LAK run on brookite titanium dioxide (Pbca, no. 61), +1% (001) biaxial strain, out-of-plane dimension fixed finished: orientationally averaged effective hole mass (harmonic average) = 1.536 mₑ [expt.: unstrained TiO2 (anatase, I41/amd): hole mass = 0.8 m_e]
DFT-PBEsol run on ordered Sc0.8In0.2N (R-3m, no. 166), (0001) in-plane biaxial strain of +0.8% finished: strain perpendicular to the (0001) plane = -0.397 %
PW91 run on TiNiGe (F-43m, no. 216), in the unit cell of TiNiSn finished: largest single-site spin moment (m_max) = 0.000 Bohr magnetons
mBJ run on ordered PbTi0.5Zr0.5O3 (P4/mmm, no. 123) finished: calculated bandgap energy = 2.3 eV
PET-MAD-S 1.6 (machine-learned potential) run on CuAu-type In0.5Ga0.5As, (001) in-plane biaxial strain of +1.5% finished: total energy per atom referenced to zero strain = 2.963 meV atom⁻¹, mean in-plane stress (negative in compression) = 1.223 GPa
RPBE run on bcc Fe (Im-3m) finished: Debye temperature from elastic constants = 436.4 K [expt.: Debye temperature = 453 K (calorimetric, fitted to heat capacity curve)]
DFT-PBEsol run on BiNiO3 (bismuth nickelate) (R3c, no. 161), (0001) in-plane biaxial strain of +1.6% finished: V/N = 11 A^3/atom
DFT-PBE run on Mo3Ag (P2/m, no. 10) finished: DOS near E_F (about ±0.2 eV) = 0.720 states/eV per atom
hybrid DFT (HSE06) run on TiGeO4 (P-4m2, no. 115) finished: calculated bandgap energy = 3.5 eV
PET-OMat-S (machine-learned potential) run on Ca2PbSnO6 (I4/m, no. 87) finished: softest optical mode frequency at q = 0 (negative if unstable) = -188.3 cm^-1
RPBE run on CdCrO4 (cadmium chromate) (I41/amd, no. 141) finished: V/N = 14 A^3/atom [expt.: CdCrO4 (Cmcm): volume = 14.29 Å³/atom (diffraction)]
DFT (LDA) run on Zr6TiTe2 (P-62m, no. 189) finished: formation enthalpy = -0.5 eV per atom
SevenNet-l3i5 (machine-learned potential) run on BaSrHfZrO6 (F-43m) finished: formation enthalpy = -3.3 eV per atom
MACE-MPA-0 (machine-learned potential) run on Li2PtPdZn4 (R-3m, no. 166), -1% uniaxial strain parallel to [11-20] finished: total energy per atom referenced to zero strain = 0.102 meV atom⁻¹, uniaxial stress (tension positive) = -0.217 GPa
DFT-PBE run on layered lithium nickel oxide (R-3m, no. 166), (0001) in-plane biaxial strain of +1.2% finished: calculated bandgap energy = 0.0 eV [expt.: unstrained LiNiO2 (R-3m): band gap = 0.4 eV (powder)]
DFT-PBEsol run on hexagonal lanthanum oxide, +1% uniaxial strain parallel to [11-20] finished: lattice parameter along the a axis = 3.897 Å, unit-cell edge length c = 6.021 Å, density ρ = 6.777 g cm⁻³, average nearest-neighbour interatomic distance = 2.413 Å, shortest La nearest-neighbour distance = 2.351 Å, longest La bond length in the first coordination shell = 2.718 Å [expt.: unstrained La2O3 (P-3m1): density = 6.51 g/cm³ (approximate); unstrained La2O3 (hP5, P-3m1): a = 3.94 Å]
DFT-PBE run on TaSiC2 (Pmm2, no. 25) finished: DOS near E_F (about ±0.2 eV) = 0.355 states/eV per atom, average Fermi velocity = 3.796 10⁵ m/s
SevenNet-0 (machine-learned potential) run on AlB2-type TiB2 (P6/mmm) finished: softest optical mode frequency at q = 0 (negative if unstable) = 349.8 cm^-1
DFT-PBE run on Hf2Zr3N5 (C2/m), +4.5% shear strain between [001] and [010] finished: calculated bandgap energy = 0.0 eV
PBE+D3 run on ZnSiN2 (zinc silicon nitride) (R3m, no. 160), in the unit cell of ZnGeN2 (remark: without LO-TO splitting) finished: ω_max(Γ) = 916 cm^-1
DFT-PBEsol run on LiTiWO5 (Amm2, no. 38), +0.75% uniaxial strain parallel to [001] finished: total energy per atom referenced to zero strain = 0.149 meV atom⁻¹, uniaxial stress (tension positive) = 0.934 GPa
DFT (LDA) run on half-Heusler TiPtSn finished: softest optical mode frequency at q = 0 (negative if unstable) = 187.6 cm^-1, average electronic part of the relative permittivity = 19.93, n_avg (long-wavelength limit, mean over directions) = 4.464, n_e − n_o = 0.000
DFT-PBE run on ordered Sc0.5Al0.5N (P3m1, no. 156) finished: lattice parameter along the a axis = 3.341 Å, unit-cell edge length c = 5.198 Å, density ρ = 3.304 g cm⁻³, average nearest-neighbour interatomic distance = 1.953 Å, shortest Al nearest-neighbour distance = 1.894 Å, longest Al bond length in the first coordination shell = 1.993 Å
DFT (LDA) run on Y2CH2 (I-4m2, no. 119) finished: average electron effective mass = 1.68 mₑ